Crystal  Symmetry  Case  Method  Result  experimental value
SrC2-II  C2/c  -  optB88-vdW  cell volume per atom 19 A^3/atom  volume = 19.25 Å³/atom (diffraction)
InGaAsP  P-4m2  +1.5% uniaxial strain along [001], other dimensions held  GFN1-xTB (tight binding)  frequency of the lowest Γ-point optical mode (negative values denote imaginary frequencies) 35.31 cm-1  -